compound & space group & theory & cell volume per atom [Å³ per atom] & measured \\
\hline
Cs$_{3}$RbO$_{2}$ & Pm & r2SCAN & 31 & - \\
NaLiB$_{2}$O$_{4}$ & P$\bar{1}$ & r2SCAN & 10 & - \\
Ba$_{4}$Lu$_{2}$Ti$_{2}$O$_{11}$ & Fmm2 & HSE06 & 16 & - \\
wolframite-type manganese molybdate & - & r2SCAN+rVV10 & 11 & MnMoO4 (C2/m): volume 14.23 Å³/atom (diffraction) \\
Ba2Pt2Ge & Fdd2 & PBE & 27 & - \\
BaMnVF6 & F-43m & PBE & 16 & - \\
BeScAlS4 & Pnma & r2SCANh & 19 & - \\
cubic nickel monoxide & - & r2SCAN+rVV10 & 9 & volume 9.12 Å³/atom (diffraction) \\
NiAs-type palladium monotelluride & - & r2SCAN+rVV10 & 21 & volume 21.17 Å³/atom (diffraction) \\
AgPtF6 & P-1 & r2SCAN+rVV10 & 13 & - \\
silver(I) nitrate & Pnma & r2SCAN & 13 & AgNO3 (Pbca): volume 12.97 Å³/atom (diffraction) \\
LaY$_{2}$Pd & Pnma & PBE & 29 & - \\